Simulation summary

1. RbLuSe2 (P63/mmc): r2SCAN+rVV10 volume 29.0 Å³/atom [measured: RbLuSe2 (R-3m): volume = 29.06 Å³/atom (153 K, diffraction)]
2. LiAlTe2 (Pna21): HSE06 volume 30.1 Å³/atom
3. K₂P₃ (#69): r2SCAN+rVV10 volume 27.9 Å³/atom
4. FeF2 (P2/m): r2SCAN+U+rVV10 volume 12.1 Å³/atom [measured: FeF2 (P42/mnm): volume = 12.16 Å³/atom (diffraction)]